First-principles data

formula	symmetry	system	functional	remark	volume [Å³/atom]	observed
trigonal indium gallium antimonide (InGaSb2)	P3m1, no. 156	-	SevenNet-l3i5+D3(BJ) (machine-learned potential)	-	32	-
tetradymite-type Sb2SeTe2	-	-	LDA	-	30	volume = 30.32 Å³/atom (302 K, diffraction)
Al3GaAs4	P3m1	-	GFN1-xTB (tight binding)	-	22	-
β1-PdZn	-	uniaxial strain ∥ [100]: +2%	PBE	-	14	unstrained PdZn (P4/mmm): volume = 14.06 Å³/atom (diffraction)
monoclinic PtSTe	Cm, no. 8	uniaxial strain ∥ [010]: +3%	PBEsol	-	22	-
tetragonal barium strontium titanium oxide (BaSrTi2O6)	I4mm, no. 107	uniaxial strain ∥ [100]: +1.5%	PET-OMAD-S (machine-learned potential)	-	12	-
SrMgF4	P4/mmm	-	PBE	-	14	SrMgF4 (P21): volume = 13.31 Å³/atom (298 K, diffraction)
Ga2TeSe	P-6m2	P-6m2 order with 30% unlike pairs	PET-OMAD-S+D3(BJ) (machine-learned potential)	-	25	-
hexagonal tungsten molybdenum sulfide (WMo3S8)	P-6m2, no. 187	(0001) biaxial strain, ε = +1%	GFN1-xTB (tight binding)	doubtful: it relaxed to a cell whose proportions differ from the given one's by over 8%	18	-
monoclinic cadmium mercury zinc sulfide (CdHg2Zn3S6)	Cm, no. 8	-	PBEsol	-	22	-
monoclinic Ti2SiGe	P2/m, no. 10	(001) biaxial strain, ε = +1.5%	PBE	-	16	-
trigonal Si5C4Ge	P3m1, no. 156	under an applied pressure of 12 GPa	r2SCAN	-	11	-